Calculations on a neutral sulfur vacancy ($\mathrm{V_{S}}$) (site 2 of 4) in hexagonal NbS$_{8}$W$_{3}$ (P$\bar{6}$m2) (pure-element reservoirs, 36-atom supercell) with PET-OMAD-S (machine-learned potential) (remark: doubtful: it includes the strain energy of another functional's geometry) yield a formation energy E$_{f}$ of 3.38 eV.
Calculations on a neutral arsenic interstitial ($\mathrm{As_{i}}$) in trigonal As$_{2}$GaIn (P3m1) (simulation box of 36 atoms) with hybrid DFT (HSE06) (remark: doubtful) yield a M$_{tot}$ per cell of 1 μB.
Calculations on orthorhombic NbW (Cmmm) with DFT (LDA) yield an atomic volume of 16.2 Å^3/atom.
With DFT-PBEsol, we obtain for the (100) surface plane of orthorhombic As$_{2}$NiTe$_{2}$Zn (Pmn2$_{1}$) (t$_{film}$ = 4.3 Å) an E$_{vac}$ − E$_{VBM}$ of 4.93 eV.
With DFT-PBEsol, we obtain for tetragonal samarium oxychloride (P4/nmm) an average DOS within approximately ±0.2 eV of the Fermi level of 2.390 states/eV per atom, a spin polarization near the Fermi level of 100 % and a highest spin magnetic moment among all atomic sites of 4.971 μB.
Experiment gives Sn (Fd-3m) a Debye temperature of 210 K (gray, calorimetric, low-temperature limit). Experiment gives Sn (I41/amd) a longitudinal speed of sound of 3.32 km/s (polycrystal, 295 K) and a transverse speed of sound of 1.67 km/s (293 K, isotropic solid). Calculations on alpha-tin (Fd$\bar{3}$m) with GFN1-xTB (tight binding) yield a speed of sound (longitudinal, polycrystalline) of 3.768 km s⁻¹, an aggregate shear-wave velocity V$_{S}$ of 1.715 km s⁻¹ and an elastic-constant Debye temperature T$_{D}$ of 177.0 K.
With DFT-PBEsol, we obtain for GeSiO4 (Pmmm) a length of lattice vector a of 2.785 Å, a b lattice parameter of 6.097 Å and a lattice constant c of 6.111 Å.
With rev-vdW-DF2, we obtain for a 2D form of orthorhombic boron nitride (Fmm2) (number of layers: 5) an energy of cleavage of 0.32 J m⁻².
With hybrid DFT (HSE06), we obtain for monoclinic yttrium hafnate (C2/m) a calculated largest eigenvalue gap in the neighborhood of the Fermi level of 5.946 eV and a calculated energy of the lowest unoccupied state relative to the highest occupied state of 5.946 eV.
Calculations on the (10$\bar{1}$0) surface plane of wurtzite aluminum nitride (P6$_{3}$mc) (t$_{film}$ = 10.8 Å) with DFT (LDA) (remark: doubtful: it includes the strain energy of another functional's geometry) yield a surface energy σ of 2.44 J m⁻².
With DFT-PBE, we obtain for a film with its surfaces parallel to the (110) planes of ReRh (film thickness ~10 Å, {100}-oriented with respect to the parent cubic axes, Cu in place of the outermost Rh) a calculated electronic band gap of 0.00 eV.
With DFT (LDA), we obtain for rhombohedral Al$_{2}$InN$_{5}$Sc$_{2}$ (R3m) a B$_{0}$ of 231 GPa.
Calculations on the (11$\bar{2}$0) surface plane of trigonal GaIn$_{2}$P$_{3}$ (P3m1) (t$_{film}$ = 8.1 Å) with HSE06@PBE yield a calculated electronic band gap of 1.96 eV.
Calculations on the (11$\bar{2}$0) surface plane of rhombohedral C$_{2}$TaZr (R$\bar{3}$m) (t$_{film}$ = 4.8 Å) with DFT-PBEsol yield a surface energy σ of 3.70 J m⁻².
Calculations on a sheet of BiSbSTe2 (R3m) (2 layers) with DFT (LDA) (remark: doubtful) yield an E$_{vac}$ − E$_{VBM}$ of 4.69 eV.
Calculations on the (100) surface plane of monoclinic Hf$_{5}$N$_{6}$Zr (C2/m) (t$_{film}$ = 6.8 Å) with rev-vdW-DF2 yield an average DOS within approximately ±0.2 eV of the Fermi level of 0.347 states/eV per atom.
Calculations on the (10$\bar{1}$0) surface plane of rhombohedral PbS$_{2}$Sn (R$\bar{3}$m) (t$_{film}$ = 5.9 Å) with HSE06@PBE yield an E$_{vac}$ − E$_{VBM}$ of 4.79 eV.
In experiments on CoFe (Pm-3m), the ordered moment is 2.9 μB (for Fe, ordered alloy, neutron diffraction and magnetometer). With DFT-PBE, we obtain for B2 CoFe (Pm-3m) a highest spin magnetic moment among all atomic sites of 2.784 μB.
With r²SCAN+D3(BJ), we obtain for Te5Se (C2) a mixing energy relative to Se and Te in the P3121 structure of -2.499 meV per atom.
Calculations on a neutral Si-on-W antisite in W2MoSi6 (C222) (36-atom cell, from the pure elements) with DFT (r2SCAN) yield a formation energy E$_{f}$ of 5.00 eV.
With MACE-MPA-0 (machine-learned potential), we obtain for Lu4O3S3 (Pm) a ΔE$_{f}$ of -2.88 eV atom⁻¹.
With DFT-PBEsol, we obtain for the (101) surface plane of tetragonal titanium diantimonide (I4/mcm) (t$_{film}$ = 8.7 Å) a mean nearest-neighbour distance of 2.776 Å, a distance between the top and bottom atomic planes of the slab of 7.168 Å and a closest atom–atom distance of 2.746 Å.
Calculations on a 2D form of SeTe$_{5}$W$_{3}$ with DFT (r2SCAN) (remark: doubtful) yield an E$_{vac}$ − E$_{VBM}$ of 4.83 eV.
Experimentally, Mo2C (phase not stated) has a work function of 4.74 eV. With BLYP, we obtain for the (010) surface plane of orthorhombic dimolybdenum carbide (t$_{film}$ = 12.1 Å) an electron work function of 3.47 eV.
With DFT (LDA), we obtain for a neutral oxygen vacancy ($\mathrm{V_{O}}$) in monoclinic CrO$_{2}$Pd (C2/m) (simulation box of 32 atoms) a spin polarization near the Fermi level of -5.99 %, a M$_{tot}$ per cell of 0.146 μB and a highest spin magnetic moment among all atomic sites of 2.017 μB.
With TPSS, we obtain for a neutral arsenic vacancy ($\mathrm{V_{As}}$) in tetragonal Al$_{5}$As$_{2}$P$_{3}$ (I$\bar{4}$m2) (simulation box of 50 atoms) a M$_{tot}$ per cell of 1 μB and a highest spin magnetic moment among all atomic sites of 0.042 μB.
Calculations on orthorhombic NbV (Cmmm) with MACE-MPA-0 (machine-learned potential) yield a ΔE$_{f}$ of 0.06 eV atom⁻¹.
In the lab, bulk Ru (hexagonal, P63/mmc) shows a band gap of 0 eV (a metal, no gap). With DFT-PBEsol, we obtain for the (111) surface plane of cubic ruthenium (Fm$\bar{3}$m) (t$_{film}$ = 6.6 Å) a calculated electronic band gap of 0.00 eV.
Calculations on the (010) surface of AlGa2B3N6 (Cm) (12.9 Å film) with DFT (LDA) (remark: doubtful: it includes the strain energy of another functional's geometry) yield a surface energy σ of 0.55 J m⁻².
In experiments on BaSi (Cmcm), the volume is 30.97 Å³/atom (diffraction). Calculations on orthorhombic barium monosilicide (Cmcm) with DFT-PBEsol yield an atomic volume of 30.3 Å^3/atom.
Calculations on a neutral cadmium vacancy ($\mathrm{V_{Cd}}$) (next to 1 S and 3 Se) in trigonal Cd$_{2}$S$_{3}$SeZn$_{2}$ (P3m1) (pure-element reservoirs, 32-atom supercell) with DFT-PBEsol (remark: doubtful) yield a formation energy E$_{f}$ of 2.54 eV.
Calculations on the (110) surface plane of orthorhombic B$_{2}$CoNi$_{3}$ (Fmm2) (t$_{film}$ = 5.4 Å) with DFT-PBEsol yield a calculated electronic band gap of 0.00 eV.